Within DFT-LDA, SnZnO$_{2}$ (tin zinc oxide) [P4/nmm] (remark: without LO-TO splitting) is found to have a highest optical phonon frequency at Γ of 555 1/cm.
CSi5 [P3m1] (at 3 GPa) was studied in PET-OMAD-S (machine-learned potential), where its mean atomic volume equals 16.1 Å3/atom.
1T-PtS2 [P-3m1] was studied in r2SCAN+D3(BJ), where its mean atomic volume equals 18.5 Å3/atom. In the lab, it shows a volume of 18.26 Å³/atom (diffraction).
Bi$_{2}$Ge$_{2}$Te$_{5}$ [Cm] (-2.4% biaxial strain in (001), no Poisson relaxation) was studied in DFT (PBE) (remark: doubtful: the k-points may have missed a band edge, or a crossing of bands), where its theoretical smallest direct gap equals 0.262 eV.
Within PBE+U, SnZn$_{3}$Fe$_{8}$O$_{16}$ (tin zinc iron oxide) [P-4m2] is found to have a ΔH$_{f}$ of -1.71 eV/atom.
Within revTPSS, Bi$_{2}$Na$_{2}$O$_{3}$S [Imm2] is found to have a theoretical band gap E$_{g}$ of 1.65 eV.
Within PBE+D3(BJ), Ta$_{4}$RuS$_{8}$ (tantalum ruthenium sulfide) [P-3m1] (+1.5% isotropic strain within the (0001) plane) is found to have a mean atomic volume of 17.7 Å3/atom.
Within PBE+U, Eu$_{3}$Ga$_{2}$P$_{4}$ (europium gallium phosphide) [C2/c] is found to have a mean atomic volume of 24.6 Å3/atom. Experiment gives it a volume of 24.00 Å³/atom (90 K, diffraction).
PdNiSi$_{2}$ (palladium nickel silicide) [Pmc2$_{1}$] was studied in DFT (PBE), where its lattice parameter a equals 3.391 Å, its unit cell dimension b equals 5.939 Å, its lattice constant c equals 5.412 Å, its theoretical density equals 6.742 g/cm^3 and its average nearest-neighbor distance ⟨d$_{NN}$⟩ equals 2.350 Å.
Pb2Cd3ZnSe6 [P4/mmm] (at 0.5 GPa) was studied in r2SCAN meta-GGA, where its dilatation ΔV/V equals -0.842 %.
Within WC, Cs2SnI6 [Fm-3m] (-3% biaxial strain in the (001) plane) is found to have a mean atomic volume of 39.8 Å3/atom. Measurements on unstrained Cs2SnI6 (Fm-3m) find a volume of 43.67 Å³/atom (293 K, diffraction).
Within PBE+D3, CGe$_{2}$O$_{2}$ [I-4m2] (+1% isotropic strain within the (001) plane) (remark: without LO-TO splitting) is found to have a highest optical phonon frequency at Γ of 750 1/cm.
Within r2SCAN meta-GGA, Mo [Im-3m] is found to have an incompressibility of 275 GPa. In experiments on it, the bulk modulus is 260.8 GPa (body-centred cubic, ultrasonic).
ordered W$_{0.75}$Mo$_{0.25}$Se$_{2}$ [P-6m2] (pressure: 4 GPa) was studied in PBE+D3(BJ), where its dilatation ΔV/V equals -5.882 %.
Within LAK, W2TeO9 [P4/mmm] is found to have a theoretical smallest direct gap of 2.163 eV.
YSc2GaN4 [R3m] (R3m order with 20% unlike pairs) was studied in SevenNet-l3i5 (machine-learned potential), where its mean atomic volume equals 11.9 Å3/atom.
Within PET-OMat-S (machine-learned potential), S$_{2}$SeTe$_{3}$Zn$_{6}$ [P31m] (-1.6% isotropic strain within the (0001) plane) is found to have a lowest optical phonon frequency at Γ (imaginary shown as negative) of 45.04 1/cm.
body-centered cubic niobium was studied in GFN1-xTB (tight binding), where its mean atomic volume equals 19.1 Å3/atom. Measurements on it find a volume of 18.56 Å³/atom (diffraction).
Within DFT (PBE), intermetallic Y$_{2}$Au$_{2}$MgSn [P3m1] is found to have a mean atomic volume of 24.0 Å3/atom.
intermetallic TiWAl$_{2}$ [P4/mmm] was studied in BLYP, where its mean atomic volume equals 16.3 Å3/atom.
Within HSE06 hybrid DFT, GeO$_{4}$Ti [Cmmm] is found to have a theoretical smallest direct gap of 2.891 eV.
rock-salt gallium nitride [Fm-3m] (-0.8% uniaxial strain parallel to [111]) was studied in HSE06@PBE, where its theoretical band gap E$_{g}$ equals 1.44 eV. Experimentally, unstrained GaN (wurtzite, P63mc) has a band gap of 3.42 eV.
Within DFT-LDA, HgI [F-43m] is found to have a mean atomic volume of 41.5 Å3/atom. Experimentally, HgI (I4/mmm) has a volume of 34.92 Å³/atom (150 K, diffraction).
Within PW91, PtS$_{7}$SeSn$_{3}$ [R3m] (-0.5% uniaxial strain parallel to [0001]) is found to have a harmonic mean of the directional hole effective masses of 0.911 m0.